{"formula": "diniobium pentoxide", "sg": "P2/m, #10", "xc": "DFT-PBEsol", "remark": "doubtful", "harmonic mean of the directional hole effective masses [m₀]": 1.938}
{"formula": "Hf2NbO8W", "sg": "Cm, #8", "case": "constrained to the NbWTi2O8 lattice", "xc": "DFT (r2SCAN)", "electronic density of states near the Fermi level (within about 0.4 eV) [states/eV per atom]": 0.149}
{"formula": "AuCdGe8", "sg": "Cmmm, #65", "xc": "DFT-PBEsol", "computed energy gap [eV]": 0.00}
{"formula": "Mg6CuSn", "sg": "Amm2", "case": "+3% biaxial strain in the (001) plane", "xc": "DFT-PBE", "electronic density of states near the Fermi level (within about 0.2 eV) [states/eV per atom]": 0.397, "average in-plane stress (tensile positive) [GPa]": 1.552}
{"formula": "Al2NP", "sg": "R3m, #160", "xc": "PET-MAD-S 1.6 (machine-learned potential)", "elastic tensor component C44 [GPa]": 61.95}
{"formula": "gallium monophosphide", "sg": "R-3m, #166", "xc": "DFT-PBE", "computed energy gap [eV]": 0.81, "experimental value": "GaP (phase not stated): band gap 2.26 eV (near room temperature)"}
{"formula": "Ta2Nb3N5", "sg": "P-6m2", "case": "-2.25% biaxial strain in the (0001) plane", "xc": "DFT (r2SCAN)", "cell volume per atom [A^3/atom]": 10.4}
{"formula": "3R-moly disulfide", "sg": "R3m, #160", "case": "+1.5% biaxial strain parallel to (0001)", "xc": "SevenNet-l3i5+D3(BJ) (machine-learned potential)", "remark": "without LO-TO splitting", "highest optical phonon frequency at Γ [cm-1]": 452, "experimental value": "unstrained MoS2 (P63/mmc): highest zone-centre phonon 470 cm⁻¹ (300 K, infrared reflectivity)"}
{"formula": "ordered Si0.5Ge0.5", "sg": "Cc, #9", "xc": "DFT-PBE", "cell volume per atom [A^3/atom]": 22.1}
{"formula": "TiZn2", "sg": "I4/mmm, #139", "xc": "PET-OMat-S (machine-learned potential)", "ΘD (elastic) [K]": 368.6}
{"formula": "ordered In0.5Ga0.5P", "sg": "P3m1, #156", "case": "[0001] axis strained by +2%, remaining dimensions unchanged", "xc": "GW (G0W0 from PBE)", "computed minimum direct band gap [eV]": 1.166, "experimental value": "unstrained In0.5Ga0.5P (alloy, F-43m): band gap 1.9 eV (295 K)"}
{"formula": "Al2As5Ga5P2", "sg": "R3m, #160", "xc": "DFT-PBEsol", "crystallographic density Dx [g/cm3]": 4.526, "average nearest-neighbour interatomic distance [Å]": 2.412, "lattice parameter a [Å]": 3.961, "c lattice constant [Å]": 67.98, "mean Ga-site bond distance (CN = 4) [Å]": 2.420}
{"formula": "cubic double perovskite CaO6Sr2W", "case": "4 GPa", "xc": "DFT-PBEsol", "cell volume per atom [A^3/atom]": 13.5, "experimental value": "CaO6Sr2W (P21/c) at ambient pressure: volume 13.84 Å³/atom (293 K, diffraction)"}
{"formula": "AgF2Li", "sg": "R-3m, #166", "xc": "DFT-PBE", "remark": "doubtful: it includes the strain energy of another functional's geometry", "E_f [eV atom⁻¹]": -1.89}
{"formula": "half-Heusler AuErSn", "xc": "DFT-PBEsol", "magnetic moment [μB per atom]": 0.89}
{"formula": "AlAsO3", "sg": "R3m, #160", "xc": "DFT-PBE", "elastic tensor component C13 [GPa]": 23.34, "elastic tensor component C33 [GPa]": 165.2, "elastic tensor component C44 [GPa]": 25.07, "Poisson's ratio from the Hill-averaged bulk and shear moduli": 0.313, "longitudinal sound velocity vl (polycrystalline) [km s⁻¹]": 6.140, "aggregate shear-wave velocity VS [km s⁻¹]": 3.205}
{"formula": "Al2NbRu3", "sg": "P4/mmm, #123", "xc": "MACE-MPA-0 (machine-learned potential)", "E_f [eV atom⁻¹]": -0.60}
{"formula": "WMoSTe3", "sg": "P3m1", "case": "+2% uniaxial strain along [1-100]", "xc": "rVV10", "lattice parameter a [Å]": 3.541, "c lattice constant [Å]": 13.76, "crystallographic density Dx [g/cm3]": 7.812, "average nearest-neighbour interatomic distance [Å]": 2.664, "shortest Mo–neighbor distance in the first coordination shell [Å]": 2.744, "longest Mo–neighbour distance in the first coordination sphere [Å]": 2.763}
{"formula": "2H-stannic sulfide", "xc": "hybrid DFT (HSE06)", "computed minimum direct band gap [eV]": 2.721, "experimental value": "smallest direct gap 2.88 eV (CdI2 type, single crystal, forbidden direct transitions, optical absorption)"}
{"formula": "plumbous oxide", "case": "nanosheet, uniaxially strained in-plane by +2.4%, normal to a shortest lattice vector", "xc": "DFT-PBE", "ionization potential (IP) [eV]": 4.68}
{"formula": "AlLiLu4Se8", "sg": "F-43m, #216", "case": "-2.4% biaxial strain parallel to (110)", "xc": "DFT-PBEsol", "effective mass of electrons [m₀]": 0.28}
{"formula": "AgMo4", "sg": "I4/mmm, #139", "xc": "DFT-PBE", "remark": "doubtful: it includes the strain energy of another functional's geometry", "E_f [eV atom⁻¹]": 0.36}
{"formula": "Sr2Bi2Te5", "sg": "P-3m1", "xc": "r²SCAN+rVV10", "cell volume per atom [A^3/atom]": 36.9}
{"formula": "MnPtTe2", "sg": "Imm2", "case": "+3.6% biaxial strain in the (001) plane", "xc": "DFT-PBEsol", "magnetic moment [μB per atom]": 0.91}
{"formula": "Ag3In3Mg2", "sg": "P-6m2, #187", "case": "-2.4% biaxial strain parallel to (0001)", "xc": "PET-OMat-S (machine-learned potential)", "E_strain [meV/atom]": 4.099, "average in-plane stress (tensile positive) [GPa]": -1.421}
{"formula": "dicobalt silicide", "sg": "Fm-3m, #225", "case": "in the ferromagnetic phase", "xc": "DFT (LDA)", "maximum atom-resolved spin moment [μ_B]": 0.236}
{"formula": "YSc3InN5", "sg": "R3m", "case": "+0.75% shear strain between [1-100] and [0001]", "xc": "PET-OMat-S (machine-learned potential)", "E_strain [meV/atom]": 0.205, "shearing stress [GPa]": 0.716}
{"formula": "Hf2TiIrSi4", "sg": "Pm", "case": "-0.75% uniaxial strain along [010]", "xc": "rSCAN", "electronic density of states near the Fermi level (within about 0.2 eV) [states/eV per atom]": 0.405}
{"formula": "ordered Sr0.5Ba0.5TiO3", "sg": "P4/mmm, #123", "xc": "r²SCAN+D3(BJ)", "computed energy gap [eV]": 2.23, "experimental value": "Sr0.5Ba0.5TiO3 (alloy, Pm-3m): optical gap 3.05 eV (film, spin-coated at 5500 rpm on Si(100), annealed 850 C, reflectance Tauc plot)"}
{"formula": "magnesium tin nitride", "sg": "P-4m2, #115", "xc": "DFT-PBE", "remark": "doubtful", "harmonic mean of the directional hole effective masses [m₀]": 0.320}
{"formula": "ordered Cs0.75Rb0.25Cl", "sg": "I4/mmm, #139", "xc": "PET-OMat-S (machine-learned potential)", "E − E(Cmmm order, 33% unlike pairs) [meV/atom]": 1.422}
{"formula": "GeO4W", "sg": "Pnna, #52", "case": "-1% biaxial strain parallel to (010)", "xc": "HSE06@PBE", "computed energy gap [eV]": 2.17}